Simulation summary

## hexagonal Fe2BP3O12 (space group P63/m)
PBE results
lattice parameter a: 8.150 Å
lattice parameter c: 7.534 Å
lab value: a = 8.035, c = 7.416 Å (293 K, diffraction)